First-principles data

crystal	space group	case	experimental value	theory	remark	result
Nb4MoWC2N4	Cm	-	-	DFT-LDA	-	electronic DOS in a window of about ±0.4 eV centered on the Fermi energy 0.207 states/eV per atom; mixing enthalpy with respect to Amm2 Nb2WCN2 and Amm2 Nb2MoCN2 -1.310 meV/atom
VWRhNi	Pmmm	-	-	MACE-MPA-0 (machine-learned potential)	-	shear modulus (VRH average) 105.2 GPa; VRH-averaged elastic modulus E 277.5 GPa; Poisson's ratio νH in the Hill approximation 0.319; speed of sound (longitudinal, polycrystalline) 5.698 km s⁻¹; aggregate shear-wave velocity VS 2.937 km s⁻¹; θD from elastic constants 411.3 K
Zn2SnSeS3	Cm	-	-	PET-OMat-S (machine-learned potential)	-	compression modulus 34 GPa
IrSi2	Fm-3m	-	-	RPA@r²SCAN	-	formation energy per atom -0.42 eV atom⁻¹
Ta3Sn	Pm-3n	-3.6% (001) biaxial strain	unstrained Ta3Sn (Pm-3n): volume 18.36 Å³/atom (diffraction)	r²SCAN	-	mean atomic volume 17.7 Å³/atom
MgCdNb2S7	C2	-	-	optB86b-vdW	doubtful: it includes the strain energy of another functional's geometry	mixing enthalpy with respect to C2/m Mg2Nb2S7 and C2/m Cd2Nb2S7 2.100 meV/atom
NaZnSb	P63/mmc	-	-	DFT-LDA	doubtful: it includes the strain energy of another functional's geometry	formation energy per atom -0.28 eV atom⁻¹
niobium oxide diiodide	C2/m	-	-	rVV10	-	formation energy per atom -1.63 eV atom⁻¹